boron arsenide (P63/mmc, no. 194), uniaxial strain ∥ [11-20]: +1.5% by GFN1-xTB (tight binding) (remark: without LO-TO splitting) → highest phonon wavenumber at q = 0 (without LO–TO splitting) 845 cm⁻¹; vs experiment: unstrained BAs (zinc blende, F-43m): highest zone-centre phonon = 697.7 cm⁻¹ (single crystal, Raman spectroscopy)
AlInGaN3 (Imm2, no. 44) by DFT (r2SCAN) (remark: doubtful) → average electron effective mass 0.32 m₀
SnNb2S6 (P-3m1), on the lattice of SnPt2S6 by rev-vdW-DF2 → electronic DOS in a window of about ±0.2 eV centered on the Fermi energy 0.619 states/eV per atom
Mg5ZnSe6 (R3) by SevenNet-l3i5 (machine-learned potential) (remark: without LO-TO splitting) → highest phonon wavenumber at q = 0 (without LO–TO splitting) 290 cm⁻¹
GeSnO2 (P4mm, no. 99), at a pressure of 2 GPa by PBEsol+U+D3(BJ) → V/N 14.1 Å^3/atom
InBNSb (Pmm2, no. 25) by DFT (r2SCAN) → electronic DOS in a window of about ±0.2 eV centered on the Fermi energy 0.312 states/eV per atom
ZrTi3Se5Te3 (P3m1) by PET-OMAD-S (machine-learned potential) (remark: doubtful: it includes the strain energy of another functional's geometry) → formation energy from the elements -1.03 eV atom⁻¹
Zr2SrBaO6 (P4/mmm, no. 123), at a pressure of 4.5 GPa by DFT (PBEsol) → average electron effective mass 0.47 m₀
AlZnScO4 (R3m, no. 160), +2% equibiaxial strain in (0001), other strain components zero by DFT (PBEsol) → mean NN distance 1.946 angstrom, shortest center-to-vertex distance in the Zn coordination polyhedron 1.973 angstrom, largest Zn–ligand distance in the first coordination shell 2.007 angstrom
GaAl3O6 (R3), +1.5% uniaxial strain along [0001] by DFT (PBEsol) → calculated smallest direct gap 4.739 eV; vs experiment: GaAl3O6 (alloy, R-3c): band gap = 7.88 eV (film, XPS energy-loss onset)
La5Si5I3 (C2/m, no. 12), biaxial ε∥ = -1%, (001) plane by DFT (PBEsol) → V/N 27.9 Å^3/atom
ZrSiO4 (Fmmm) by DFT (PBEsol) → formation energy from the elements -3.00 eV atom⁻¹; vs experiment: ZrSiO4 (zircon, I41/amd): formation enthalpy = -486 kcal/mol, or -3.51 eV/atom (298 K)
Zn5S2Se2Te (R3m, no. 160) by DFT (PBE) → lattice parameter along the a axis 4.039 angstrom, lattice parameter c 49.62 angstrom, mass density 4.809 g/cm3, mean NN distance 2.429 angstrom
Al2Ga6SbAs7 (P3m1, no. 156) by MACE-MPA-0 (machine-learned potential) → lowest q = 0 optical phonon frequency ν_opt (minus sign if imaginary) 26.44 cm⁻¹
Al8Cu2NiTi (P422, no. 89), biaxial ε∥ = -1.2%, (110) plane by SevenNet-l3i5 (machine-learned potential) → V/N 15.4 Å^3/atom
HfTiN (Cmmm), -3% biaxial strain in the (100) plane by optB88-vdW → V/N 13.4 Å^3/atom
MoReS2Te2 (Imm2), +2% biaxial strain in the (001) plane by DFT (PBEsol) → lattice parameter along the a axis 7.090 angstrom, unit-cell parameter b 7.376 angstrom, lattice parameter c 9.895 angstrom, mass density 7.720 g/cm3, mean NN distance 2.487 angstrom, shortest center-to-vertex distance in the Mo coordination polyhedron 2.342 angstrom
ZnMg5S5Se (P2, no. 3) by DFT-LDA (remark: doubtful) → average electron effective mass 0.21 m₀
CoPt2NiSi4 (Pm), on the lattice of CoPt2PdSi4 by DFT (r2SCAN) → mean NN distance 2.347 angstrom, average nearest-neighbor distance at the 10-coordinate Ni site 2.585 angstrom
ZrTi5N6 (C2/m), +2.4% uniaxial strain along [010] by DFT (PBEsol) → electronic DOS in a window of about ±0.4 eV centered on the Fermi energy 0.402 states/eV per atom, strain energy 7.260 meV atom⁻¹, axial stress under uniaxial loading (tensile positive) 9.755 GPa
Mg3CuO4 (Cm) by DFT (PBEsol) → electronic DOS in a window of about ±0.4 eV centered on the Fermi energy 0.242 states/eV per atom
WTe2 (Pmn21), -3.6% biaxial strain in the (001) plane by r2SCAN+D3(BJ) → lattice parameter along the a axis 3.376 angstrom, unit-cell parameter b 6.047 angstrom, lattice parameter c 14.65 angstrom, mass density 9.751 g/cm3, mean NN distance 2.723 angstrom, shortest center-to-vertex distance in the Te coordination polyhedron 2.701 angstrom; vs experiment: WTe2 (orthorhombic Td, Pmn21): a = 3.496, b = 6.282, c = 14.073 Å (earlier experimental lattice parameter, on the paper's own axes); unstrained WTe2 (orthorhombic, Pmn21): density = 9.51 g/cm³
yttrium scandate (R-3, no. 148) by DFT (PBEsol) → C33 215.9 GPa, C44 72.28 GPa, Hill-averaged Poisson ratio 0.312, polycrystalline P-wave velocity 7.387 km/s, polycrystalline shear wave velocity 3.859 km/s, Debye temperature from elastic constants 549.2 K
Mg2BrCl3 (C2/m, no. 12) by DFT (r2SCAN) (remark: doubtful: it includes the strain energy of another functional's geometry) → formation energy from the elements -2.06 eV atom⁻¹